Simulation summary

Formula  Symmetry  Case  Theory  Volume [Å³ per atom]  experiment
CaZn2As2  P-3m1  -  DFT (PBEsol)  20  volume 21.03 Å³/atom (diffraction)
KF  Fm-3m  under biaxial strain of +1% in the (001) plane  PET-OMat-S (machine-learned potential)  20  unstrained KF (Fm-3m): volume 19.11 Å³/atom (diffraction)
IrCuAl3  P3m1  -  PET-OMat-S (machine-learned potential)  16  -
WAs  I41md  -  DFT-LDA  16  -
TaIrCo2  P4/mmm  -  optB88-vdW  13  -
antifluorite Li2S  -  under biaxial strain of -1.2% in the (111) plane  DFT (PBEsol)  15  unstrained Li2S (Fm-3m): volume 15.62 Å³/atom (diffraction)
zinc-blende GaAs  F-43m  at 1.5 GPa  PBE+D3  23  GaAs (F-43m) at ambient pressure: volume 22.59 Å³/atom (diffraction)
hcp Ag  -  under biaxial strain of +1% in the (0001) plane  DFT (PBEsol)  17  unstrained Ag (P63/mmc): volume 17.81 Å³/atom (diffraction)
body-centered cubic Ta  -  pressurized to 16 GPa  EAM (force field)  17  Ta (Im-3m) at ambient pressure: volume 18.06 Å³/atom (diffraction)
cubic diamond (C)  -  -  optB88-vdW  6  volume 5.67 Å³/atom (diffraction)
WSiC2  P-4m2  -  DFT (PBEsol)  12  -
NaInO2  R-3m  uniaxial strain ε = -2.25% along [0001]  SevenNet-0 (machine-learned potential)  13  -